orthorhombic TbMnO<sub>3</sub> | revTPSS | unit-cell edge length a: 5.864 Å | unit cell dimension b: 7.359 Å | lattice parameter c: 5.243 Å; vs observed: a = 5.838 Å (295 K, neutron diffraction, on the paper's own axes)
full-Heusler Ni<sub>2</sub>TiSn | LAK | net spin moment: 0.0 μB per atom
spinel ZnGa2O4 (space group Fd-3m), on the r2SCAN structure | r²SCAN with independent particles and HSE06's gap | ε<sub>inf</sub>: 3.53; vs observed: electronic permittivity = 3.78 (single crystal, infrared ellipsometry)
Ba<sub>2</sub>TbNbO<sub>6</sub> (space group I4/m, #87) | B3LYP | unit-cell edge length a: 6.023 Å | lattice parameter c: 8.577 Å; vs observed: a = 5.984, c = 8.482 Å (diffraction)
Tl<sub>4</sub>CdI<sub>6</sub> (space group P4/mnc, #128) | DFT-PBE | average volume per atom: 41 Å^3/atom; vs observed: volume = 37.12 Å³/atom (diffraction)
ZnIn2Te4 (space group I-4), on the r2SCAN+rVV10 structure | G0W0 and the Wannier-Mott model, for the lowest exciton, which may be dark or indirect (remark: with the binding by the Wannier–Mott model) | theoretical optical gap: 1.92 eV; vs observed: band gap = 1.4 eV (indirect, photoconductivity)
CoPS3 (space group C2/m) | r²SCAN+rVV10 | heat of formation: -0.4 eV atom⁻¹
orthorhombic As<sub>2</sub>O<sub>5</sub> | vdW-DF3-opt2 | theoretical minimum direct band gap: 1.81 eV
RuO<sub>2</sub> (space group Pa-3, #205) | revPBE | net spin moment: 0.0 μB per atom
Cs<sub>2</sub>Sb (space group Pnma, #62) | DFT-PBE (remark: it relaxed far from the starting structure) | heat of formation: -0.4 eV atom⁻¹
rock-salt NaCl (space group Fm-3m), on the r2SCAN structure | QSGW with the vertex | theoretical band gap: 8.8 eV; vs observed: band gap = 8.8 eV (cubic)
LiSrAl<sub>3</sub>N<sub>4</sub> (space group P-1, #2) | B3LYP | average volume per atom: 12 Å^3/atom
monoclinic Cu<sub>2</sub>SnS<sub>3</sub> | OFR2 | heat of formation: -0.4 eV atom⁻¹; vs observed: formation enthalpy = -263.8 kJ/mol (powder, measured enthalpy of 2CuS + SnS reaction)
C15 TaCo2 (space group Fd-3m) | DFT (LDA) | Co spin moment: 0.00 μB
gamma-CuI | vdW-DF3-opt2 | heat of formation: -0.1 eV atom⁻¹; vs observed: formation enthalpy = -67.8 kJ/mol (298.15 K)
NaInTe<sub>2</sub> (space group I4/mcm, #140) | r²SCAN0 | unit-cell edge length a: 8.351 Å | lattice parameter c: 7.229 Å; vs observed: a = 8.33, c = 7.27 Å (diffraction)
SbF3 (space group Ama2) | DFT-PBEsol | unit-cell edge length a: 7.031 Å | unit cell dimension b: 7.436 Å | lattice parameter c: 4.983 Å; vs observed: a = 7.26, b = 7.46, c = 4.95 Å (single crystal, single-crystal diffraction, on the paper's own axes)
B1 NbC | LAK (remark: the same as without the splitting, since it is a metal in LAK) | maximum phonon frequency at Γ with the non-analytical term correction: 502 cm^-1
AgPd(IO3)3 (space group P-1), on the r2SCAN structure | G0W0@r²SCAN, plus r²SCAN's shift by spin-orbit coupling | theoretical minimum direct band gap: 3.49 eV
half-Heusler TiNiSn (space group F-43m, #216) | DFT-PBEsol | incompressibility: 139 GPa; vs observed: bulk modulus = 124.9 GPa
phenakite (Be<sub>2</sub>SiO<sub>4</sub>) | PBE0 | theoretical minimum direct band gap: 8.73 eV; vs observed: band gap = 8.5 eV (single crystal, 300 K, estimate from VUV reflection and luminescence excitation spectra)
V<sub>5</sub>Si<sub>3</sub> (space group I4/mcm, #140) | OFR2 | net spin moment: 0.0 μB per atom
tetragonal CeC<sub>2</sub> | DFT-PBEsol | unit-cell edge length a: 3.707 Å | lattice parameter c: 6.254 Å; vs observed: a = 3.878, c = 6.488 Å
SbO<sub>2</sub> (space group Pna2<sub>1</sub>, #33) | vdW-DF-cx | average volume per atom: 13 Å^3/atom; vs observed: volume = 12.90 Å³/atom (diffraction)